First-principles data

crystal; symmetry; case; theory; remark; result; experimental value
TiSnF8; -; sheet, -1% biaxial strain in its plane; LAK; -; VBM depth below vacuum 11.28 eV; -
orthorhombic AuAg8In2Sb; #38; -; MACE-MPA-0 (machine-learned potential); -; "Hill shear modulus 15.73 GPa; Hill Young's modulus EH 43.92 GPa; Poisson's ratio (Hill) 0.396; longitudinal sound velocity vl (polycrystalline) 3.023 km s⁻¹; transverse elastic wave velocity in the polycrystal 1.256 km s⁻¹; θD from the mean sound velocity 157.0 K"; -
Bi4TeSe3; R-3m; -1% biaxial strain in the (0001) plane; GGA-PBEsol; -; volume per atom 28.1 Å³ per atom; -
monoclinic magnesium metasilicate; #12; (100) biaxial strain, ε = +1.5%; LDA; -; volume per atom 9.9 Å³ per atom; unstrained MgSiO3 (Pbca): volume 10.41 Å³/atom (diffraction)
half-Heusler HfNiSi; -; 16 GPa; PET-OMat-S+D3(BJ) (machine-learned potential); -; lowest q = 0 optical phonon frequency ν_opt (minus sign if imaginary) 284.3 cm-1; -
trigonal CrMoN2; #156; [11-20]–[0001] shear strain: +0.75%; GGA-PBE; doubtful; calculated electronic band gap 0.00 eV; -
orthorhombic Ba2TiSnO6; #38; -; MACE-MPA-0 (machine-learned potential); -; volume per atom 14.1 Å³ per atom; -
cubic BTO; -; -; GGA-PBE; -; volume per atom 13.0 Å³ per atom; volume 13.61 Å³/atom (diffraction)
CdZnO2; R3m; +1.12% shear strain between [11-20] and [0001]; GGA-PBE; doubtful: it includes the strain energy of another functional's geometry; strain energy Es 0.091 meV atom⁻¹; -
ZrPtS4; P2/m; -; PET-MAD-S 1.6+D3(BJ) (machine-learned potential); -; volume per atom 20.8 Å³ per atom; -
orthorhombic Co3RuSi8; #65; 4 GPa; GFN1-xTB (tight binding); -; volume per atom 14.0 Å³ per atom; -
rhombohedral aluminium phosphide; #166; 12 GPa; revPBE+D3(BJ); -; electron band mass 0.19 m_e; -
cobalt bromide; -; two-dimensional (2D) nanosheet, in-plane strain: +1.5%, biaxial; MS2; -; VBM depth below vacuum 6.61 eV; -
trigonal WSSe; #156; same cell size and shape as GeSSe; rev-vdW-DF2; -; bulk modulus B 25 GPa; -
orthorhombic Ca3CdO4; #65; -; GGA-PBEsol; without LO-TO splitting; highest phonon wavenumber at q = 0 (without LO–TO splitting) 468 cm-1; -
orthorhombic Ba2Ni3As2P2; #72; -; GGA-PBE; -; "a-axis length 9.689 Å; unit-cell parameter b 12.41 Å; c 6.028 Å"; -
bronze-phase titania; -; (001) biaxial strain, ε = +2.4%; GGA-PBEsol; -; "maximum distance from Ti to its first-shell neighbors 2.147 Å; εzz (z normal to the (001) plane) -1.702 %"; -
ZnBi2O6; Pmn21; -; GGA-PBE; -; volume per atom 14.0 Å³ per atom; -
monoclinic La2LuAlO6; #12; uniaxial strain ∥ [001]: -0.8%; LDA; -; electron band mass 1.03 m_e; -
Bi2SSeTe; -; two-dimensional (2D) nanosheet; PBE+D3; doubtful; electron affinity (EA) 5.03 eV; -
TlAuO; Cmme; -; GGA-PBEsol; -; formation energy -0.24 eV per atom; -
orthorhombic ordered Sc0.5In0.25Al0.25N; #65; -; SevenNet-l3i5 (machine-learned potential); -; volume per atom 11.1 Å³ per atom; -
rhombohedral In6P5As; #146; -; SevenNet-0 (machine-learned potential); -; lowest q = 0 optical phonon frequency ν_opt (minus sign if imaginary) 63.56 cm-1; -
MnVSb2; P-3m1; -; SevenNet-0 (machine-learned potential); -; formation energy -0.01 eV per atom; -